With DFT-LDA, we obtain for TiTaNbAl in F-43m (on the lattice of TiTaMoAl) a density of states within about 0.2 eV of the Fermi energy of 0.877 states/eV per atom and a Fermi-surface average of v_F of 3.029 10⁵ m/s.
With HSE06 hybrid DFT, we obtain for Cu₂SiSe₃ in Imm2 (at 2 GPa) (remark: doubtful) a theoretical lowest direct band-gap energy E_dir of 0.716 eV.
With rev-vdW-DF2, we obtain for Nb4TaCN4 in P-6m2 a volume of 11.1 Å^3/atom.
With GAM, we obtain for ordered CdSe₀.₅S₀.₅ in Cmmm an ω_max(Γ) of the simulation cell of 264.4 cm^-1 and a mixing energy relative to CdS and CdSe in the P42/mnm structure of 5.309 meV per atom.
With HSE06 hybrid DFT, we obtain for molybdic oxide in P4/ncc a theoretical E_g of 1.37 eV. In the lab, MoO3 (orthorhombic alpha-MoO3, Pnma) shows a band gap of 3.2 eV.
Calculations on MgAs₂ in Pna2₁ with PET-OMat-S (machine-learned potential) yield a volume of 27.7 Å^3/atom.
With HSE06+D3(BJ), we obtain for 1T-hafnium disulphide (+1.5% biaxial strain in the (0001) plane, other dimensions held) a theoretical E_g of 1.69 eV. In the lab, unstrained HfS2 (1T layered, P-3m1) shows a band gap of 2.0 eV.
Calculations on Nb₃WSe₄Te₄ in P3m1 with r²SCAN+rVV10 yield a formation energy from the elements of -0.61 eV per atom.
With r2SCAN meta-GGA, we obtain for pyrite platinum diphosphide a lowest zone-centre optic mode frequency (negative when imaginary) of 129.1 cm^-1, a directionally averaged lattice thermal conductivity κ_L at 300 K of 63.86 W m⁻¹ K⁻¹ and an average lattice thermal conductivity of the isotopically pure crystal at 300 K of 66.80 W m⁻¹ K⁻¹. Experimentally, it has a thermal conductivity of 0.26 W/(cm K) (polycrystal, 300 K, hot-pressed).
Calculations on CuCdSb₂ in Amm2 with DFT (PBEsol) yield a Poisson's ratio (Voigt–Reuss–Hill average) of 0.353, a longitudinal sound speed in the polycrystalline material of 2.852 km/s, a speed of sound (shear waves, polycrystal) of 1.359 km/s and a Debye temperature from elastic wave velocities of 157.4 K.
With DSH+SOC, we obtain for Lu₄N₂O₃ in C2/m a theoretical E_g of 3.92 eV.
With DFT (PBEsol), we obtain for cubic zirconium monocarbide (-1.5% biaxial strain in the (110) plane) (remark: without LO-TO splitting) a highest optical phonon frequency at Γ of 486 cm^-1. As measured, unstrained ZrC (Fm-3m) has a zone-centre TO phonon of 13 THz (zone-centre optical mode, TO and LO not distinguished).